Calculated properties

Q: What does PET-MAD-S 1.6 (machine-learned potential) give for RbMgH2F [P4/mmm]?
A: The elastic constant C44 is 47.22 GPa, the Poisson's ratio (Hill average) is 0.163, the longitudinal speed of sound in a polycrystal is 5.499 km/s, the transverse speed of sound in a polycrystal is 3.490 km/s and the elastic Debye temperature is 479.1 K.

Q: What does PET-OMat-S (machine-learned potential) give for ScPtCu [I4mm]?
A: The energy of formation is -0.74 eV per atom.

Task: estimate the PET-MAD-S 1.6 (machine-learned potential) result for barium metasilicate (BaSiO3) [R-3m] (uniaxial strain ε = -3% along [1-100]).
Answer: energy relative to the unstrained cell 8.287 meV/atom and uniaxial stress, positive in tension -7.602 GPa

Q: What does GGA-PBEsol give for CdPbBr6 [R-3] (remark: doubtful: the gap is so narrow that the bands may be inverted)?
A: The hole mass (harmonic mean over directions) is 0.352 m_e.

Q: What does r²SCAN give for Mg6IrAg2 [P-3m1] (constrained to the Mg6IrRh2 lattice)?
A: The density of states within about 0.2 eV of the Fermi level is 0.328 states/eV per atom.

Task: estimate the r²SCAN result for ε1-Cu3Ge [Pmmn] (+3% biaxial strain in the (010) plane).
Answer: volume 12.7 Å³ per atom

Task: estimate the optPBE-vdW result for TiNi2P2 [I4/mmm].
Answer: volume 12.6 Å³ per atom

Task: estimate the r²SCAN result for cubic perovskite strontium metasilicate.
Answer: volume 9.8 Å³ per atom
Experiment gives SrSiO3 (C2/c) a volume of 14.92 Å³/atom (293 K, diffraction).

Q: What does GGA-PBEsol give for VTaP2 [Pmc2_1] (remark: doubtful)?
A: The electron-phonon coupling constant λ is 0.247 and the electrons' mean free path at 300 K is 6.052 nm.

Task: estimate the PET-OMAD-S (machine-learned potential) result for TiRu2RhAl2 [Cmmm] (remark: without LO-TO splitting).
Answer: top optical phonon 342 cm⁻¹

Q: What does HSE give for CaRhMnSi2 [I-4m2] (remark: doubtful; without LO-TO splitting)?
A: The top optical phonon is 363 cm⁻¹.

Q: What does HSE give for Rb4SnP2 [R-3m]?
A: The bulk modulus is 10 GPa.

Task: estimate the r²SCAN result for Ta3Ir4Cu [Pmmm].
Answer: energy of formation -0.50 eV per atom

Q: What does LDA give for AgCuHgGeSe4 [I-4] (+0.5% isotropic strain within the (100) plane)?
A: The energy relative to the unstrained cell is 0.126 meV/atom and the mean in-plane stress, positive in tension is 0.173 GPa.

Task: estimate the PBEsol+U result for Mg2Zn2STe3 [Pmm2] (uniaxial strain ε = +2% along [100]).
Answer: calculated smallest direct gap 1.325 eV

Q: What does HSE give for In3AlP3Bi [R3m]?
A: The calculated band gap is 0.57 eV.

Q: What does HSE give for AuAlO2 [Pna21]?
A: The calculated smallest direct gap is 3.163 eV.

Q: What does HSE give for ScCoFeGe2 [I-4m2] (-2.25% isotropic strain within the (001) plane)?
A: The volume is 14.2 Å³ per atom.

Q: What does GGA-PBEsol give for Zr6Ta3Ir2Rh [Cmmm]?
A: The density of states within about 0.4 eV of the Fermi level is 0.898 states/eV per atom, the highest zone-centre vibration of the computed cell is 217.2 cm⁻¹ and the energy of mixing from Zr2TaRh and Zr2TaIr in the P4/mmm structure is -4.422 meV/atom.

Q: What does GGA-PBEsol give for Ni3CuSi2 [P6/mmm]?
A: The lowest optical phonon at the zone centre (negative if imaginary) is -35.95 cm⁻¹.

Task: estimate the GGA-PBEsol result for HfTaZn2 [P4/mmm].
Answer: lowest optical phonon at the zone centre (negative if imaginary) 108.0 cm⁻¹, resistivity from phonons at 300 K (in the basal plane) 16.85 μΩ cm, resistivity from phonons at 300 K (along c) 39.53 μΩ cm, electron-phonon coupling constant λ 0.488 and electrons' mean free path at 300 K 6.092 nm

Q: What does PET-OMAD-S (machine-learned potential) give for MgBePH [P3m1]?
A: The energy of formation is -0.35 eV per atom.

Q: What does PET-OMAD-S (machine-learned potential) give for Cu2Ga3 [P-3m1]?
A: The volume is 14.9 Å³ per atom.

Q: What does GGA-PBEsol give for NaTlSe2 [P-6m2] (remark: without LO-TO splitting)?
A: The top optical phonon is 196 cm⁻¹.

Q: What does HSE give for CsRbHCl [R3m] (-0.8% isotropic strain within the (0001) plane)?
A: The lowest optical phonon at the zone centre (negative if imaginary) is 47.85 cm⁻¹.

Task: estimate the r²SCAN result for K2PtO2 [Cmc2_1].
Answer: energy of formation -1.21 eV per atom

Q: What does MGGAC give for K2TiTeO6 [Fm-3m]?
A: The mean electron mass is 0.45 electron masses.

Task: estimate the r2SCAN-L result for PtPd2Al [P4/mmm].
Answer: volume 14.8 Å³ per atom

Q: What does HSE06+D3(BJ) give for Ga2SeS [Cm]?
A: The calculated smallest direct gap is 2.653 eV.

Task: estimate the GGA-PBEsol result for BaPdAlIn [R3m].
Answer: density of states within about 0.2 eV of the Fermi level 0.734 states/eV per atom and mean Fermi velocity 3.963 10⁵ m/s

Q: What does GGA-PBEsol give for Mo3IrRuAl3 [P3m1]?
A: The elastic constant C33 is 373.0 GPa, the elastic constant C44 is 74.66 GPa, the Poisson's ratio (Hill average) is 0.319, the longitudinal speed of sound in a polycrystal is 6.032 km/s, the transverse speed of sound in a polycrystal is 3.111 km/s and the elastic Debye temperature is 416.9 K.

Task: estimate the r²SCAN result for PtNiGe2Si2 [R-3m] (+2.4% [0001] uniaxial strain, lateral dimensions fixed).
Answer: density of states within about 0.2 eV of the Fermi level 0.328 states/eV per atom, energy relative to the unstrained cell 4.658 meV/atom and uniaxial stress, positive in tension 3.640 GPa